Calculated properties

formula & symmetry & case & theory & remark & result & experiment \\
\hline
monoclinic Br4IK5 & C2/m & - & OFR2 & doubtful: it includes the strain energy of another functional's geometry & formation energy -1.9 eV per atom & - \\
monoclinic Be2HgSe3TeZn & Cm & - & PBEsol & - & electron effective mass 0.11 electron masses & - \\
monoclinic GeN8Si4Sn & Pm & +0.5% [100] uniaxial strain & r²SCAN & - & volume 12 Å³ per atom & - \\
orthorhombic Ag2BaMnSe4 & I222 & - & r²SCAN & - & volume 26 Å³ per atom & - \\
Sc3O & P63/mcm & - & TM & - & volume 18 Å³ per atom & - \\
orthorhombic B4VW & Pmma & - & r²SCAN & - & volume 8 Å³ per atom & - \\
cubic Ba4LiNb3O12 & Im-3m & - & r²SCAN & - & median energy of the optical transitions 8.159 eV & - \\
orthorhombic AuCuPd4Sn2 & Pmmm & -4.5% biaxial strain parallel to (001), zero out-of-plane strain & HSE06 & - & computed band gap 0.0 eV & - \\
tetragonal Pb2SSe & P4/mmm & - & HSE06 & - & lattice constant a 4.296 Å; lattice constant c 6.072 Å; density 7.786 g/cm³; mean distance to the nearest neighbour 3.036 Å; shortest distance from Pb to its first shell of neighbours 3.036 Å; longest distance from Pb to its first shell of neighbours 3.038 Å & - \\
monoclinic PdPtZr2 & P2_1/m & - & v2-sregTM & doubtful & density of states within about 0.2 eV of the Fermi level 0.527 states/eV per atom & - \\
orthorhombic Ag2GeSiTe4 & Fmm2 & +2% [001] uniaxial strain & HSE06 & - & computed band gap 0.6 eV & - \\
monoclinic Au10Co2InSn3 & Cm & spin polarisation off & HSE06 & doubtful: it relaxed to a cell whose proportions differ from the given one's by over 8% & computed band gap 0.0 eV & - \\
monoclinic Ga7P6Sb & Cm & - & r²SCAN & - & density 4.436 g/cm³; mean distance to the nearest neighbour 2.374 Å; lattice constant a 12.99 Å; lattice constant b 3.921 Å; lattice constant c 11.75 Å; β of the conventional cell 95.72 ° & - \\
orthorhombic Au2Co3Mn2NNi & Fmm2 & -2.25% equibiaxial strain in (001) & r2SCAN+rVV10 & - & computed band gap 0.0 eV & - \\
monoclinic AgAu3Pd4V4 & C2 & +1% equibiaxial strain in (001) & r²SCAN & - & density of states within about 0.4 eV of the Fermi level 0.839 states/eV per atom; spin polarisation near the Fermi level 42.12 %; largest spin moment on one atom 1.733 μB & - \\
hexagonal GaPd2Sc3Zn3 & P-6 & - & PBEsol+D3(BJ)-ATM & - & volume 16 Å³ per atom & - \\
rhombohedral Al7Ta6 & R-3m & -1% [11-20] uniaxial strain & r²SCAN & - & density of states within about 0.4 eV of the Fermi level 0.563 states/eV per atom; energy relative to the unstrained cell 1.407 meV/atom; uniaxial stress, positive in tension -2.818 GPa & - \\
monoclinic C6H3Cl3 & C2/c & - & HSE06+D3 & - & density 1.645 g/cm³; mean distance to the nearest neighbour 1.315 Å; lattice constant a 9.538 Å; lattice constant b 11.36 Å; lattice constant c 7.213 Å; β of the conventional cell 110.4 ° & - \\
rhombohedral AgCNO & R3m & - & optB88-vdW & - & volume 15 Å³ per atom & - \\
hexagonal AlTiZn & P6_3/mmc & +2% [1-100] uniaxial strain & PBEsol & - & volume 15 Å³ per atom & - \\
tetragonal Bi2ClO4Sm & P4/mmm & - & PBEsol & - & volume 17 Å³ per atom & volume 16.90 Å³/atom (diffraction) \\
rhombohedral Al5Co2Ni & R-3m & at p = 1.5 GPa & PBEsol+DMFT & - & largest lasting moment of a d shell in the paramagnet 0.627 μB; largest instantaneous moment of a d shell 1.518 μB; mass enhancement of the quasiparticles 1.998 & - \\
NaCrSe2 & P-3m1 & - & PBEsol & - & volume 20 Å³ per atom & NaCrSe2 (R-3m): volume 20.34 Å³/atom (4 K, diffraction) \\
Ruddlesden-Popper Ca3O7Ti2 & - & -0.75% equibiaxial strain in (001) & PET-OMAD-S (machine-learned potential) & - & volume 12 Å³ per atom & - \\